Simulation summary

Q: What does DFT (PBE) give for BaSrTi2O6 in P4/mmm?
A: The mean electron effective mass is 0.59 m_e.

Q: What does DFT (PBE) give for LiAlZr2O6 in Pmm2?
A: The mean electron effective mass is 0.55 m_e.

Q: What does DFT (PBE) give for Sn3GeSi2N8 in C2 (+1.6% uniaxial strain along [010])?
A: The mean electron effective mass is 0.19 m_e.

When CuBr (F-43m) is measured, the electron mass is 0.21 m_e (quoted handbook value).
Task: estimate the DFT (PBE) result for γ-CuBr.
Answer: mean electron effective mass 0.13 m_e

Task: estimate the DFT (r2SCAN) result for Cs2Pb2Cl3I3 in P-4m2.
Answer: mean electron effective mass 0.38 m_e

Q: What does mBJ give for YSc4N5 in C2/m (remark: doubtful)?
A: The mean electron effective mass is 0.33 m_e.

Task: estimate the rSCAN result for Ca2PH in P3m1.
Answer: mean electron effective mass 1.14 m_e

Task: estimate the PBE+D3 result for Rb6BiAs in P4/mmm (at 4.5 GPa).
Answer: mean electron effective mass 0.14 m_e

Task: estimate the DFT (PBEsol) result for Mg2Ge2N3Cl3 in R3.
Answer: mean electron effective mass 0.38 m_e

Task: estimate the PBE+D3(BJ) result for TiSn2S6 in P-3m1.
Answer: mean electron effective mass 0.95 m_e

Task: estimate the DFT (PBE) result for SrCaTi2O6 in Cmcm (+2% biaxial strain in the (001) plane) (remark: doubtful).
Answer: mean electron effective mass 0.74 m_e

Task: estimate the DFT (PBE) result for Zn4S2SeTe in P3m1 (remark: doubtful: the gap is so narrow that the bands may be inverted).
Answer: mean electron effective mass 0.11 m_e